MgCdZn3S5 (No. 160), uniaxial strain ∥ [1-100]: +2% | hybrid DFT (HSE06) | calculated energy gap 2.83 eV
InAl2NSb2 (No. 8), constrained to the InGa2NSb2 lattice | revTPSS | calculated energy gap 0.00 eV
YScAg4 (No. 12), (010) biaxial strain, ε = +1.5% | OFR2 | calculated energy gap 0.00 eV
Li2ReBr6 (No. 148) | DD-r²SCANH (remark: not the ground state) | calculated energy gap 3.53 eV
Hg3SSe2 (No. 156), constrained to the Cd3SSe2 lattice | SOGGA | calculated energy gap 0.00 eV
Ti4AuInC2 (No. 187) | HISS | calculated energy gap 0.00 eV
calcite CaCO3, at a pressure of 5 GPa | hybrid DFT (HSE06) | calculated energy gap 7.19 eV
CdPb2Se3 (No. 164) | hybrid DFT (HSE06) | calculated energy gap 0.95 eV
B6P (No. 166), at a pressure of 10 GPa | HSEsol (remark: doubtful: the k-points may have missed a band edge, or a crossing of bands) | calculated energy gap 3.39 eV [experiment: B6P (rhombohedral, R-3m) at ambient pressure: band gap = 3.4 eV (298 K, indirect)]
wolframite NiWO4 | optB88-vdW (remark: not the ground state) | calculated energy gap 0.60 eV [experiment: band gap = 3.0 eV (monoclinic wolframite, powder, 300 K, optical absorption)]
Ba4Cu2AsP (P2/m) | hybrid DFT (HSE06) | calculated energy gap 1.11 eV
C14 Be2Mo | hybrid DFT (HSE06) | calculated energy gap 0.00 eV
Ge5SSe3Te (No. 160) | HSE12 | calculated energy gap 0.78 eV
Na2AcYSe4 (No. 10) | DD-RSH-CAM | calculated energy gap 3.37 eV
scheelite-type ScVO4 (I41/a), -1% biaxial strain in the (110) plane | TASK | calculated energy gap 3.01 eV [experiment: unstrained ScVO4 (I41/amd): optical gap = 3.49 eV (77 K, lowest band of the luminescence excitation spectrum)]
HfNbC (No. 160) | HISS+SOC | calculated energy gap 0.00 eV
Na2MoO2Se2 (No. 15), constrained to the Na2MoO2S2 lattice | hybrid DFT (HSE06) (remark: doubtful: it relaxed to a cell whose proportions differ from the given one's by over 8%) | calculated energy gap 2.05 eV
La3As2Sb (No. 164) | SCAN | calculated energy gap 0.00 eV
Cu2InAlTeSe3 (No. 1) | DFT-PBEsol | calculated energy gap 0.28 eV
TaCoAl5 (No. 123) | hybrid DFT (HSE06) | calculated energy gap 0.00 eV
BeZn4Se3Te2 (No. 44), -1.5% [010] uniaxial strain, lateral dimensions fixed | HLE17 | calculated energy gap 2.11 eV
gamma-Mg2GeO4, uniaxial strain ∥ [001]: +3% | QSGW | calculated energy gap 7.31 eV [experiment: Mg2GeO4 (spinel, Fd-3m): optical gap = 5.1 eV (film, spectroscopic ellipsometry)]
AuPd2In3 (No. 123) | hybrid DFT (HSE06) | calculated energy gap 0.00 eV
NiC2N2S2 (No. 2) | hybrid DFT (HSE06) | calculated energy gap 2.93 eV [experiment: NiC2N2S2 (C2/m): band gap = 2.5 eV (powder, diffuse reflectance)]